Calculated properties

Formula	Symmetry	Case	Method	Remark	Result	experiment
ordered Ga0.5Sc0.5N	No. 115	-	mBJ	-	calculated direct gap Eg,dir 4.047 eV	-
LiBe2SiGe	P4/nmm	-0.5% biaxial strain in the (001) plane	DFT (PBE)	-	strain perpendicular to the (001) plane 0.168 %	-
GeN4Si2	No. 6	+0.8% biaxial strain in the (001) plane	DFT (PBE)	-	lattice constant a 7.865 Å; lattice parameter b 3.009 Å; c lattice constant 7.791 Å; mass per unit volume 3.848 g cm⁻³; mean nearest-neighbor separation 1.767 Å; shortest Si–neighbor distance in the first coordination shell 1.727 Å	-
ordered GaTe0.5Se0.5	No. 156	-	r2SCAN+D3(BJ)	-	formation enthalpy -0.52 eV/atom	-
InSbTe3	No. 160	-	DFT-LDA	-	formation enthalpy -0.20 eV/atom	-
TiTaW2Mo4	P4/mmm	-	vdW-DF2	-	mean atomic volume 17.0 Å^3/atom	-
Cu5In3O4	No. 5	+1% biaxial strain in the (001) plane	r2SCAN meta-GGA	-	longest O bond length in the first coordination shell 1.880 Å; strain perpendicular to the (001) plane -1.493 %	-
Bi2F8KRb	No. 10	-	HSE06+D3(BJ)-ATM	-	calculated VBM–CBM gap 6.13 eV	-
Ag3AuMg4	No. 229	-2.25% biaxial strain in the (001) plane	MACE-MPA-0 (machine-learned potential)	-	energy relative to the unstrained structure 2.652 meV atom⁻¹; ⟨σ∥⟩ (tension positive) -1.004 GPa	-
Li2Co3Ni3C2	P-4m2	-	r2SCAN meta-GGA	-	magnetic moment 0.53 μB per atom	-
ordered CdS0.75Se0.25	No. 156	-	r2SCAN+D3(BJ)-ATM	-	mean atomic volume 25.9 Å^3/atom	-
O6SeSr2Te	No. 6	-	DFT (PBEsol)	-	average distance from the Sr site to its first coordination shell 2.702 Å	-
ordered Ba0.5Ca0.5F2	No. 123	+3% biaxial strain in the (001) plane	r2SCAN meta-GGA	-	mean atomic volume 17.1 Å^3/atom	-
CuGaN2Rb	No. 115	-	DFT-LDA	-	mean atomic volume 16.5 Å^3/atom	-
Mo3NbW2	No. 12	-0.8% biaxial strain in the (001) plane	DFT (PBEsol)	-	calculated VBM–CBM gap 0.00 eV	-
MnO7P2	No. 176	spins ferromagnetic	DFT (PBEsol)	-	mean atomic volume 12.3 Å^3/atom	-
Al3AsGa2N4	No. 160	-	PET-OMAD-S (machine-learned potential)	-	stiffness matrix element C44 54.07 GPa	-
GaGeSbTe4	I-4m2	-	r2SCAN meta-GGA	-	electronic density of states near the Fermi level (within about 0.2 eV) 0.434 states/eV per atom	-
2H-tungsten(IV) selenide	-	+1.6% uniaxial strain along [1-100], other dimensions held	PBE+D3(BJ)	-	lowest optical phonon frequency at Γ (imaginary shown as negative) 25.44 cm^-1	-
CdSSeZn	No. 156	-0.8% uniaxial strain along [0001]	r2SCAN meta-GGA	-	energy relative to the unstrained structure 0.493 meV atom⁻¹; uniaxial stress (+ tensile, − compressive) -0.757 GPa	-
α-germanium(IV) nitride	-	+1.5% biaxial strain in the (11-20) plane	DFT (PBEsol)	doubtful	energy relative to the unstrained structure 5.581 meV atom⁻¹	-
Ga6AsN5	P31m	+1.6% biaxial strain in the (0001) plane, other dimensions held	HSE06@PBE	-	calculated VBM–CBM gap 1.60 eV	-
rutile SnO2	P42/mnm	-1% biaxial strain in the (110) plane	r2SCAN meta-GGA	-	mean atomic volume 11.9 Å^3/atom	unstrained SnO2 (P42/mnm): volume 11.92 Å³/atom (diffraction)
Mo2ReS8W	-	atomically thin sheet, +1.2% biaxial strain in its plane	DFT (PBE)	-	mean nearest-neighbor separation 2.404 Å; z_max − z_min of the atomic positions 3.105 Å; shortest Mo–neighbor distance in the first coordination shell 2.404 Å; longest Mo bond length in the first coordination shell 2.472 Å	-